At the r2SCAN+rVV10 level, Bi4Te [P3m1] shows a cell volume per atom of 34.8 Å³ per atom.

At the r²SCAN level, CN2Na7 [P4/mmm] shows a cell volume per atom of 24.1 Å³ per atom.

According to HSEsol, Cu3P6Si3Sn2 [I-43m] has a cell volume per atom of 17.6 Å³ per atom.

At the r²SCAN level, Sc2CS [R-3m] shows a cell volume per atom of 15.2 Å³ per atom.

According to r²SCAN, Li2MgNiO4 [P2/c] has a cell volume per atom of 8.4 Å³ per atom.

According to r²SCAN, Al3C7Zr5 [P3m1] has a cell volume per atom of 12.5 Å³ per atom.

According to r²SCAN, BaBiCs [Pnma] has a cell volume per atom of 50.9 Å³ per atom.

At the r2SCAN+rVV10 level, Ag3LuTe3 [P-31m] shows a cell volume per atom of 26.8 Å³ per atom.

According to optB86b-vdW, PbSnC4N2H16I6 [P1] has a cell volume per atom of 17.4 Å³ per atom.

At the r2SCAN+rVV10 level, BiRhS [P2_13] shows a cell volume per atom of 19.4 Å³ per atom.

According to GGA-PBEsol, Mg3Hf2N4 [R-3m] has a cell volume per atom of 12.3 Å³ per atom.

According to r²SCAN, Ba2N2Zn [I4/mmm] has a cell volume per atom of 22.5 Å³ per atom. As measured, Ba2N2Zn (I4/mmm) has a volume of 22.51 Å³/atom (diffraction).

At the r²SCAN level, BLaO3 [Cc] shows a cell volume per atom of 13.8 Å³ per atom. Measurements on BLaO3 (Pnma) find a volume of 12.39 Å³/atom (296 K, diffraction).

At the r2SCAN+rVV10 level, Cs2Au [I4/mmm] shows a cell volume per atom of 56.4 Å³ per atom.

According to r2SCAN+rVV10, GaNaTe2 [I-42d] has a cell volume per atom of 32.9 Å³ per atom.

According to r²SCAN, Li2CuAl [F-43m] has a cell volume per atom of 13.6 Å³ per atom.